DFT results

- Cu2CdSiS2Se2 in C2, +2.25% shear strain between [100] and [010]: HSE06 calculated smallest direct gap 1.877 eV, hole mass (harmonic mean over directions) 0.448 m_e, energy relative to the unstrained cell 1.285 meV/atom, shear stress 0.870 GPa
- Bi2WO6 in No. 12, -1.5% uniaxial strain along [010]: HSE06 calculated smallest direct gap 3.312 eV
- CaSnN2 in No. 129: SCAN calculated smallest direct gap 1.577 eV; vs expt.: CaSnN2 (R-3m): band gap = 2.3 eV (UV-vis diffuse reflectance)
- TaNbO5 in No. 6, +2.4% biaxial strain in the (001) plane: HSE06 calculated smallest direct gap 3.273 eV
- Ruddlesden-Popper Ba2SnO4 in No. 139: r2SCAN calculated smallest direct gap 3.763 eV
- Zn3SeTe2 in I-4m2: PBEsol calculated smallest direct gap 1.021 eV
- In2Al3AsSb4 in No. 8, on the lattice of Ga2Al3AsSb4: TPSSh calculated smallest direct gap 1.512 eV
- Tl2HgSnS4 in C2, on the lattice of Cs2HgSnS4: HSE06 calculated smallest direct gap 2.699 eV, hole mass (harmonic mean over directions) 0.953 m_e
- LiAlO2 in No. 194, at 12 GPa: M05-2X calculated smallest direct gap 9.062 eV
- ScInS2 in P63/mmc, -1% biaxial strain in the (10-10) plane: LDA calculated smallest direct gap 1.169 eV
- BaLa2O4 in No. 63, +0.75% uniaxial strain along [100]: GW (G0W0 from r2SCAN) calculated smallest direct gap 3.958 eV
- SnCdSSe in No. 10: HSE03 calculated smallest direct gap 0.548 eV, median energy of the optical transitions 3.424 eV
- InAl5As3P3 in No. 156, at 6 GPa: HSE06 calculated smallest direct gap 2.192 eV
- C6H4N2O in No. 14: r2SCAN+D4 calculated smallest direct gap 2.705 eV
- CsAgO in No. 139: r2SCAN+D4 calculated smallest direct gap 1.855 eV
- chalcopyrite MgSiAs2, +0.75% shear strain between [100] and [001]: CAM-B3LYP calculated smallest direct gap 4.470 eV, median energy of the optical transitions 7.667 eV; vs expt.: unstrained MgSiAs2 (I-42d): band gap = 1.83 eV
- enargite-type Cu3PSe4: LDA (remark: doubtful: the gap is so narrow that the bands may be crossed or inverted) calculated smallest direct gap 0.114 eV; vs expt.: band gap = 1.35 eV (optical band gap)
- YbCl2 in No. 164: DD-RSH-CAM (remark: 4f levels left out) calculated smallest direct gap 8.125 eV
- KBrF6 in No. 166: HSE06 calculated smallest direct gap 5.094 eV
- C6H5FN2 in No. 2, at 4.5 GPa: LDA calculated smallest direct gap 3.244 eV
- Cs2SnO2 in No. 2, on the lattice of Cs2PbO2: HSE06 calculated smallest direct gap 2.303 eV
- W2SSe2Te in No. 156, +1.6% biaxial strain in the (0001) plane, other dimensions held: evGW0@r2SCAN calculated smallest direct gap 1.208 eV
- Ti2Br3ClI2 in No. 6, +1.5% shear strain between [001] and [010]: HSE06+D3 calculated smallest direct gap 1.595 eV, energy relative to the unstrained cell 0.070 meV/atom, shear stress 0.055 GPa
- CdSn4Se5 in No. 87, +1.5% biaxial strain in the (001) plane, other dimensions held: HSE06 calculated smallest direct gap 0.420 eV
- SbF3 in No. 40: HSE06+D3 calculated smallest direct gap 6.110 eV, median energy of the optical transitions 9.535 eV
- AuPS2 in No. 6: PBEsol+D3 calculated smallest direct gap 0.709 eV
- C5H6N2O4 in P-1, +3% biaxial strain in the (010) plane: DD-RSH-CAM calculated smallest direct gap 7.782 eV
- Be2CdSe3 in No. 9, on the lattice of Be2ZnSe3: PBEsol0 calculated smallest direct gap 4.130 eV
- AgC5N6H3 in No. 14: DD-r2SCANH calculated smallest direct gap 4.342 eV
- HfSiO4 in No. 65: DD-RSH-CAM calculated smallest direct gap 4.872 eV
- Mg2PbHg4Te7 in No. 160: M06-HF calculated smallest direct gap 5.481 eV
- ordered GaTe0.5Se0.5 in No. 186: evGW0@r2SCAN calculated smallest direct gap 1.646 eV; vs expt.: GaTe0.5Se0.5 (alloy, monoclinic, C2/m): band gap = 1.8 eV (nanostructure, photoluminescence)